bcc Nb was studied in MACE-MPA-0 (machine-learned potential), where its elastic stiffness coefficient c11 equals 233.3 GPa, its elastic stiffness coefficient c12 equals 120.1 GPa and its elastic stiffness coefficient c44 equals -16.70 GPa. In experiments on it, the C11 is 246 GPa (single crystal, 298 K, adiabatic), the C12 is 139 GPa (bcc, single crystal) and the C44 is 28.69 GPa (298 K, ultrasonic pulse superposition).
Within MACE-MPA-0 (machine-learned potential), AgZn2Sn in F-43m is found to have an elastic stiffness coefficient c11 of 33.12 GPa, an elastic stiffness coefficient c12 of 64.92 GPa and an elastic stiffness coefficient c44 of -20.05 GPa.
Pb2HfTiO6 in P4mm was studied in MACE-MPA-0 (machine-learned potential), where its elastic stiffness coefficient c11 equals 240.1 GPa, its elastic stiffness coefficient c12 equals 75.09 GPa, its elastic stiffness coefficient c13 equals 80.36 GPa, its elastic stiffness coefficient c33 equals 104.1 GPa and its elastic stiffness coefficient c44 equals -127.2 GPa.
PbLi4N2 in No. 141 was studied in MACE-MPA-0 (machine-learned potential), where its elastic stiffness coefficient c11 equals 117.0 GPa, its elastic stiffness coefficient c12 equals 22.94 GPa, its elastic stiffness coefficient c13 equals 29.80 GPa, its elastic stiffness coefficient c33 equals 109.2 GPa and its elastic stiffness coefficient c44 equals -30.91 GPa.
Within MACE-MPA-0 (machine-learned potential), Ag2MgSiO4 in No. 82 is found to have an elastic stiffness coefficient c11 of 79.43 GPa, an elastic stiffness coefficient c12 of 122.2 GPa, an elastic stiffness coefficient c13 of 80.14 GPa, an elastic stiffness coefficient c33 of 107.3 GPa and an elastic stiffness coefficient c44 of 9.86 GPa.
Within MACE-MPA-0 (machine-learned potential), Ga2Ti2CeSb in No. 99 is found to have an elastic stiffness coefficient c11 of 88.23 GPa, an elastic stiffness coefficient c12 of 59.00 GPa, an elastic stiffness coefficient c13 of 48.03 GPa, an elastic stiffness coefficient c33 of 48.92 GPa and an elastic stiffness coefficient c44 of -38.03 GPa.
Ca2TiSnO6 in P4mm was studied in GGA-PBEsol (remark: doubtful: the cell is unstable against strain in DFT), where its elastic stiffness coefficient c11 equals 270.5 GPa, its elastic stiffness coefficient c12 equals 89.58 GPa, its elastic stiffness coefficient c13 equals 104.9 GPa, its elastic stiffness coefficient c33 equals 112.1 GPa and its elastic stiffness coefficient c44 equals -25.41 GPa.
Within MACE-MPA-0+D3(BJ) (machine-learned potential), HfMgO3 in No. 99 (remark: doubtful: the cell is unstable against strain in DFT) is found to have an elastic stiffness coefficient c11 of 222.1 GPa, an elastic stiffness coefficient c12 of 39.64 GPa, an elastic stiffness coefficient c13 of 83.82 GPa, an elastic stiffness coefficient c33 of 78.21 GPa and an elastic stiffness coefficient c44 of -14.69 GPa.
MgRuP2 in R3m was studied in PET-MAD-S 1.6 (machine-learned potential), where its elastic stiffness coefficient c11 equals 114.8 GPa, its elastic stiffness coefficient c12 equals 106.5 GPa, its elastic stiffness coefficient c13 equals 53.86 GPa, its elastic stiffness coefficient c33 equals 153.4 GPa and its elastic stiffness coefficient c44 equals 1.89 GPa.
Within LDA, Mo in Fm-3m (remark: doubtful: the cell is unstable against strain in DFT) is found to have an elastic stiffness coefficient c11 of 135.8 GPa, an elastic stiffness coefficient c12 of 332.0 GPa and an elastic stiffness coefficient c44 of -2.29 GPa.
Ta4GeC3 in No. 215 was studied in PET-OMat-S (machine-learned potential), where its elastic stiffness coefficient c11 equals 226.3 GPa, its elastic stiffness coefficient c12 equals 141.9 GPa and its elastic stiffness coefficient c44 equals -61.46 GPa.
Nb3Ge in No. 221 was studied in GGA-PBEsol (remark: doubtful: the cell is unstable against strain in DFT), where its elastic stiffness coefficient c11 equals 144.6 GPa, its elastic stiffness coefficient c12 equals 205.7 GPa and its elastic stiffness coefficient c44 equals 86.77 GPa.
Tl3AsO3 in R3m was studied in GGA-PBEsol (remark: doubtful: the cell is unstable against strain in DFT), where its elastic stiffness coefficient c11 equals 21.06 GPa, its elastic stiffness coefficient c12 equals 30.03 GPa, its elastic stiffness coefficient c13 equals 11.97 GPa, its elastic stiffness coefficient c33 equals 38.75 GPa and its elastic stiffness coefficient c44 equals -5.38 GPa.
MgAgN in No. 194 was studied in PET-OMat-S (machine-learned potential), where its elastic stiffness coefficient c11 equals -153.4 GPa, its elastic stiffness coefficient c12 equals 417.6 GPa, its elastic stiffness coefficient c13 equals 44.05 GPa, its elastic stiffness coefficient c33 equals 86.82 GPa and its elastic stiffness coefficient c44 equals 8.93 GPa.
Sc2BN3 in P-3m1 was studied in SevenNet-0 (machine-learned potential), where its elastic stiffness coefficient c11 equals 38.14 GPa, its elastic stiffness coefficient c12 equals 568.6 GPa, its elastic stiffness coefficient c13 equals 237.8 GPa, its elastic stiffness coefficient c33 equals 549.6 GPa and its elastic stiffness coefficient c44 equals 115.9 GPa.
Within SevenNet-0 (machine-learned potential), AlB3N2As2 in No. 156 is found to have an elastic stiffness coefficient c11 of -554.2 GPa, an elastic stiffness coefficient c12 of 933.3 GPa, an elastic stiffness coefficient c13 of 92.72 GPa, an elastic stiffness coefficient c33 of 324.9 GPa and an elastic stiffness coefficient c44 of 9.20 GPa.